Task: estimate the optB88-vdW result for Hf2SnSe6 (P-3m1) (+1.5% biaxial strain in the (0001) plane) (remark: without LO-TO splitting).
Answer: highest zone-center phonon 245 cm-1

Task: estimate the rigid-ion Morse (force field) result for Ca2ZnO3 (P-3m1) (remark: without LO-TO splitting).
Answer: highest zone-center phonon 634 cm-1

Task: estimate the MACE-MPA-0 (machine-learned potential) result for Sc2PBi (P63/mmc) (at 2 GPa) (remark: without LO-TO splitting).
Answer: highest zone-center phonon 333 cm-1

Task: estimate the DFT-r2SCAN result for 2H-ScCuO2 (under +3.38% shear between [0001] and [11-20]) (remark: without LO-TO splitting).
Answer: highest zone-center phonon 748 cm-1

Q: What does DFT-PBEsol give for wurtzite-stannite ZnAg2SiS4 (remark: without LO-TO splitting)?
A: The highest zone-center phonon is 519 cm-1.

Q: What does DFT-HSE06 give for SnNi3Ge2 (P6/mmm) (remark: without LO-TO splitting)?
A: The highest zone-center phonon is 299 cm-1.

Task: estimate the PBEsol+D3 result for Bi3O4Br (P4/mmm) (remark: without LO-TO splitting).
Answer: highest zone-center phonon 493 cm-1

Task: estimate the PET-OMat-S (machine-learned potential) result for V6WSn (Pm-3) (remark: without LO-TO splitting).
Answer: highest zone-center phonon 283 cm-1

Task: estimate the BLYP result for In2O3 (indium oxide) (P63/mmc) (pressure: 4 GPa) (remark: without LO-TO splitting).
Answer: highest zone-center phonon 564 cm-1
Experimentally, In2O3 (cubic bixbyite, Ia-3) at ambient pressure has a highest zone-centre phonon of 636.2 cm⁻¹ (single crystal, 10 K, Raman spectroscopy).

Task: estimate the DFT-PBEsol result for Si5Ge3Sn2 (R3m) (at 4 GPa) (remark: without LO-TO splitting).
Answer: highest zone-center phonon 489 cm-1

Q: What does DFT-HSE06 give for L10 iron platinum (P4/mmm) (remark: without LO-TO splitting)?
A: The highest zone-center phonon is 239 cm-1.

Task: estimate the DFT-PBEsol result for Sr2CrNbO6 (C2/m) (remark: not the ground state; without LO-TO splitting).
Answer: highest zone-center phonon 804 cm-1

Q: What does DFT (LDA) give for Hg2Mg2Se3Te (P-4m2) (+1.6% biaxial strain in the (100) plane, other dimensions held) (remark: doubtful: differences from other cells or methods may come from unequal k-meshes, smearings or other settings; without LO-TO splitting)?
A: The highest zone-center phonon is 284 cm-1.

Q: What does DFT-HSE06 give for CsZnTlH4 (I4mm) (remark: without LO-TO splitting)?
A: The highest zone-center phonon is 1415 cm-1.

Task: estimate the DFT-PBEsol result for ordered Sc0.875Al0.125N (I4/mmm) (remark: without LO-TO splitting).
Answer: highest zone-center phonon 657 cm-1

Q: What does PET-OMat-S (machine-learned potential) give for Ta2Se3 (P21/m) (-1% (010) biaxial strain) (remark: without LO-TO splitting)?
A: The highest zone-center phonon is 277 cm-1.

Q: What does DFT-HSE06 give for Zn4Si (I4/m) (remark: without LO-TO splitting)?
A: The highest zone-center phonon is 179 cm-1.

Q: What does SG4 give for K2InF5 (P4/mmm) (remark: without LO-TO splitting)?
A: The highest zone-center phonon is 550 cm-1.

Task: estimate the MACE-MPA-0 (machine-learned potential) result for As2SiO5 (Cmc21) (remark: doubtful: it relaxed to a cell whose proportions differ from the given one's by over 8%; without LO-TO splitting).
Answer: highest zone-center phonon 1051 cm-1

Q: What does DFT-PBEsol give for PdSbAs (Pmn21) (remark: without LO-TO splitting)?
A: The highest zone-center phonon is 230 cm-1.

Q: What does DFT-PBEsol give for Cd2HgZn3S6 (P3m1) (+2% equibiaxial strain in (10-10), other strain components zero) (remark: without LO-TO splitting)?
A: The highest zone-center phonon is 316 cm-1.

Q: What does DFT-PBEsol give for Ti3TaZn2 (P-3m1) (remark: without LO-TO splitting)?
A: The highest zone-center phonon is 256 cm-1.

Q: What does DFT-PBEsol give for W3S8O (Cmmm) (remark: without LO-TO splitting)?
A: The highest zone-center phonon is 526 cm-1.

Task: estimate the MACE-MPA-0 (machine-learned potential) result for Pb2HgSn3Se6 (C2/m) (remark: without LO-TO splitting).
Answer: highest zone-center phonon 166 cm-1

Task: estimate the PET-OMat-S+D3(BJ) (machine-learned potential) result for InAl6P7 (R3m) (remark: without LO-TO splitting).
Answer: highest zone-center phonon 479 cm-1

Task: estimate the DFT-r2SCAN result for Ba2HFI2 (P-4m2) (remark: without LO-TO splitting).
Answer: highest zone-center phonon 777 cm-1

Task: estimate the DFT-HSE06 result for Cd6Te5Se (Cm) (+0.75% (010) biaxial strain) (remark: without LO-TO splitting).
Answer: highest zone-center phonon 169 cm-1

Q: What does DFT-r2SCAN give for LiCuSc2Se4 (I-42m) (under +5.4% shear between [100] and [001]) (remark: without LO-TO splitting)?
A: The highest zone-center phonon is 319 cm-1.

Task: estimate the SevenNet-l3i5 (machine-learned potential) result for Rh3Zn2Sb (P-3m1) (remark: without LO-TO splitting).
Answer: highest zone-center phonon 173 cm-1

Task: estimate the PET-MAD-S 1.6 (machine-learned potential) result for CaScZn4 (Pmmm) (-1% (001) biaxial strain) (remark: without LO-TO splitting).
Answer: highest zone-center phonon 234 cm-1

Q: What does r²SCAN+D3(BJ) give for orthorhombic Sb2Se3 (Pnma) (-2% uniaxial strain along [001]) (remark: without LO-TO splitting)?
A: The highest zone-center phonon is 230 cm-1.
Experimentally, Sb2Se3 (Pnma) has a highest zone-centre phonon of 213 cm⁻¹ (at 300 K, by Raman spectroscopy, on a single crystal).

Q: What does DFT-r2SCAN give for Hg6SSe2Te3 (Pm) (remark: without LO-TO splitting)?
A: The highest zone-center phonon is 230 cm-1.